According to HSE12, δ-AuSn (space group P6₃/mmc, hexagonal) (+0.5% strain applied along the [0001] axis) has a volume of 23 A^3/atom. In the lab, unstrained AuSn (P63/mmc) shows a volume of 22.35 Å³/atom (diffraction).
At the r²SCAN level, Cs₂KRbPt₂C₄ (space group Cm, monoclinic) (ε_biax = -2% in the (010) plane) shows a theoretical energy band gap of 1.2 eV.
At the mBEEF level, VCo₃Al₂ (space group P4/mmm, tetragonal) (keeping the ZrCo₃Al₂ lattice) shows a net magnetic moment μ of 0.4 μB per atom.
According to GGA-PBEsol, Sc₂InN₃ (space group P-3m1, trigonal) (ε_biax = -2.4% in the (0001) plane) has a theoretical energy band gap of 0.8 eV.
According to r²SCAN, Pd₃AuSn₂ (space group P-3m1, trigonal) has an enthalpy of formation of -0.4 eV per atom.
According to M05-2X, Se₅S₃ (space group P1, triclinic) (at a pressure of 4 GPa) has a theoretical lowest direct band-gap energy E_dir of 4.582 eV.
According to r²SCAN, AgAu4Sn (space group F-43m) has a volume of 20 A^3/atom.
According to r2SCAN-L, Nb₂Ge (space group P-62m, hexagonal) has an enthalpy of formation of -0.3 eV per atom.
At the OFR2 level, GeSc₂STe₃ (space group R3m, rhombohedral) (ε_biax = -0.5% in the (0001) plane) shows a density of states N(E) averaged over approximately E_F ± 0.2 eV of 0.253 states/eV per atom.
At the HSE06 level, Zr₈AgAuIn₂ (space group C2/m, monoclinic) (ε_biax = +1% in the (001) plane) (remark: doubtful) shows a strain energy E_s of 1.988 meV per atom.
At the r2SCAN+SOC level, PtPd₂In (space group P4/mmm, tetragonal) shows an enthalpy of formation of -0.5 eV per atom.
According to r²SCAN, Mg₃CaO₄ (space group Cmmm, orthorhombic) has an enthalpy of formation of -2.9 eV per atom.
According to GGA-PBEsol, AgCu₅ (space group Pmmm, orthorhombic) has a compression modulus of 155 GPa.
According to r²SCAN, GaAl2N3 (space group P3m1) (-2% uniaxial strain along [0001]) has a unit-cell parameter a of 3.131 angstrom, a lattice parameter c of 7.494 angstrom, a mass density of 4.324 g/cm3, a mean NN distance of 1.882 angstrom, a shortest bond length from Ga to its first coordination sphere of 1.924 angstrom and a distance from Ga to its farthest first-shell neighbor of 1.939 angstrom.
At the AM05 level, SrPd₂Al (space group P6₃/mmc, hexagonal) shows a density of states N(E) averaged over approximately E_F ± 0.2 eV of 0.438 states/eV per atom.
According to HSE06+D3(BJ), zincblende beryllium selenide (space group F-43m, cubic) has a theoretical lowest direct band-gap energy E_dir of 5.504 eV. As measured, it has a smallest direct gap of 5.5 eV (zincblende, direct gap at zone centre).
At the PBEsol+D3(BJ) level, AgAuCuSbSe₄ (space group P222, orthorhombic) shows a theoretical energy band gap of 0.0 eV.
According to vdW-DF2, TaV₂Mo₃ (space group Cmmm, orthorhombic) has a density of states N(E) averaged over approximately E_F ± 0.2 eV of 0.653 states/eV per atom.
At the GGA-PBEsol level, Mg₃ZnGe₂O₈ (space group Cm, monoclinic) (remark: doubtful: the cell and its end members may not have kept one structure) shows an energy relative to the composition-weighted average of Mg₂GeO₄ and Zn₂GeO₄ in their Cmc21 forms of 1.650 meV per atom.
According to r²SCAN, Ba₂ZrSnO₆ (space group Fm-3m, cubic) has a unit-cell parameter a of 8.331 angstrom, a mass density of 6.669 g/cm3 and a mean NN distance of 2.248 angstrom.
According to r²SCAN, Mg₂Zn₄S₂TeSe₃ (space group C2, monoclinic) has a harmonic average of the effective mass of holes over crystal directions of 0.421 m0, a frequency of the highest optical mode at Γ in the computed cell of 339.9 cm-1 and an energy relative to the composition-weighted average of MgZn₂SSe₂ and MgZn₂STe₂ in their Imm2 forms of 0.170 meV per atom.
At the HSE06 level, Mg3ZnO4 (space group Pmm2) (+3% biaxial strain in the (001) plane) shows a theoretical energy band gap of 3.5 eV.
According to SCAN, Co2PtPdSi2 (space group P4mm) (+2.25% uniaxial strain along [110], other dimensions held) has a density of states N(E) averaged over approximately E_F ± 0.2 eV of 0.677 states/eV per atom.
At the r²SCAN level, In2Al2P3As (space group P-4m2) (+3% uniaxial strain along [110], other dimensions held) shows a theoretical energy band gap of 1.4 eV.